With DFT-PBEsol, we obtain for tetragonal K₂ZnGeO₄ in I4̄ a second-order elastic constant C13 of 50.75 GPa, a second-order elastic constant C33 of 55.31 GPa, a second-order elastic constant C44 of 33.89 GPa, a Poisson's ratio (Voigt–Reuss–Hill average) of 0.322, an aggregate compressional wave velocity VP of 4.939 km s⁻¹ and a vt (polycrystal) of 2.533 km s⁻¹.

Calculations on hexagonal GdNiAs in P6₃/mmc (at the lattice parameters of LaNiAs) with DFT-r2SCAN yield a N(E) within ~0.2 eV of EF of 0.384 states/eV per atom, a spin polarization near the Fermi level of 42.81 % and a largest single-site spin moment (m_max) of 7.162 Bohr magnetons.

Calculations on tetragonal ordered MgSe₀.₅Te₀.₅ in I4̄2d (under biaxial strain of -1.2% in the (001) plane) with DFT-PBEsol yield a static dielectric constant ε0 of 7.7.

With r2SCAN+SOC, we obtain for orthorhombic Ba₂Ag₃Ga in Pmm2 a N(E) within ~0.2 eV of EF of 0.613 states/eV per atom.

With DFT-PBEsol, we obtain for rhombohedral CsClF₆ in R3̄ a softest optical mode frequency at q = 0 (negative if unstable) of 36.28 cm⁻¹, a ⟨ε∞⟩ of 2.424, a long-wavelength index of refraction (isotropic average) of 1.557 and a birefringence (ne − no) of 0.021.

Calculations on 1T-TiS₂ with rVV10 yield a cell volume per atom of 19.5 Å³/atom. In experiments on it, the volume is 18.96 Å³/atom (diffraction).

Calculations on rhombohedral Ag₂SnCl₆ in R3̄ with DFT-r2SCAN (remark: doubtful: two programs disagree under PBEsol) yield a crystallographic density Dx of 3.902 g/cm3 and a c-axis lattice parameter of 17.84 Å.

Calculations on YScBi2O8 in P2 with DFT-PBEsol yield a vt (polycrystal) of 2.349 km s⁻¹ and a θD from elastic constants of 331.0 K.

Calculations on zinc-blende ZnTe (under biaxial strain of -1% in the (001) plane) with DFT-r2SCAN yield a direction-averaged lattice contribution to the thermal conductivity at 300 K of 20.79 W/mK, a lattice contribution to the thermal conductivity normal to the c axis at 300 K of 20.68 W/mK, a phonon thermal conductivity along the c-axis at 300 K of 21.03 W/mK and an isotropic average of the lattice thermal conductivity tensor at 300 K in the absence of isotopic disorder of 21.77 W/mK. Experiment gives unstrained ZnTe (F-43m) a thermal conductivity of 18 W/(m K) (300 K) and a thermal conductivity of 18 W/(m K) (300 K, lattice part).

Calculations on orthorhombic ordered In₀.₅Al₀.₅S in Pnma with PET-OMat-S (machine-learned potential) (remark: doubtful) yield a direction-averaged lattice contribution to the thermal conductivity at 300 K of 0.753 W/mK and an isotropic average of the lattice thermal conductivity tensor at 300 K in the absence of isotopic disorder of 0.757 W/mK.

With DFT-HSE06, we obtain for monoclinic Ni₅PdB₆ in Cm a cell volume per atom of 9.1 Å³/atom.

With DFT-HSE06, we obtain for MgCdSTe in R3m a calculated Eg (direct) of 1.601 eV.

With DFT-r2SCAN, we obtain for orthorhombic ordered Si₀.₅Ge₀.₅ in I2₁2₁2₁ a crystallographic density Dx of 3.918 g/cm3, an avg. NN distance rNN of 2.382 Å, an a of 5.548 Å, a unit cell dimension b of 5.548 Å, a c-axis lattice parameter of 11.10 Å and a mean bond length between the Ge site and its 2 nearest neighbours of 2.402 Å.

With DFT-HSE06, we obtain for orthorhombic WRu₃O₈ in Immm (remark: doubtful: it includes the strain energy of another functional's geometry) an E_f of -1.30 eV atom⁻¹.

Calculations on monoclinic SrCa₅P₃At₃ in Cm (P = 6 GPa) with DFT-r2SCAN yield a static dielectric constant ε0 of 10.1.

With r2SCANh, we obtain for InGa4P2As3 in R3m (+2.4% biaxial strain in the (0001) plane, other dimensions held) a calculated electronic band gap of 1.20 eV.